Calculated properties

Q: What does rVV10 give for C6H10O6 [C2, monoclinic] (at 6 GPa)?
A: The volume is 7.3 Å³ per atom.
Measurements on C6H10O6 (C2) at ambient pressure find a volume of 9.23 Å³/atom (296 K, diffraction).

Task: estimate the HISS result for Ag3Au4Mn2 [C2/m, monoclinic].
Answer: calculated band gap 0.00 eV

Q: What does PET-OMat-S (machine-learned potential) give for MoTaAsP [Imm2, orthorhombic] (+1.5% uniaxial strain along [100])?
A: The energy relative to the unstrained cell is 1.921 meV/atom and the uniaxial stress, positive in tension is 2.469 GPa.

Q: What does GGA-PBEsol give for Pt3Ir3Cr2 [Fmmm, orthorhombic]?
A: The bulk modulus is 305 GPa.

Task: estimate the r2SCAN+rVV10 result for GaBr2 [C2/m, monoclinic] (at 1.5 GPa).
Answer: lattice constant a 9.528 Å, lattice constant b 7.103 Å, lattice constant c 5.257 Å, density 4.391 g/cm³, mean distance to the nearest neighbour 2.359 Å and shortest distance from Br to its first shell of neighbours 2.308 Å
When GaBr2 (phase not stated) at ambient pressure is measured, the density is 3.471 g/cm³.

Q: What does LAK give for TaW7 [Immm] (remark: doubtful: it includes the strain energy of another functional's geometry)?
A: The formation energy is -0.04 eV per atom.

Task: estimate the GGA-PBEsol result for PtCu [Pmma, orthorhombic].
Answer: volume 13.3 Å³ per atom

Task: estimate the GGA-PBEsol result for SnAg2SbSe4 [P2/m, monoclinic] (-1.2% biaxial strain in the (001) plane).
Answer: density of states within about 0.2 eV of the Fermi level 0.213 states/eV per atom, energy relative to the unstrained cell 1.707 meV/atom and mean in-plane stress, positive in tension -1.031 GPa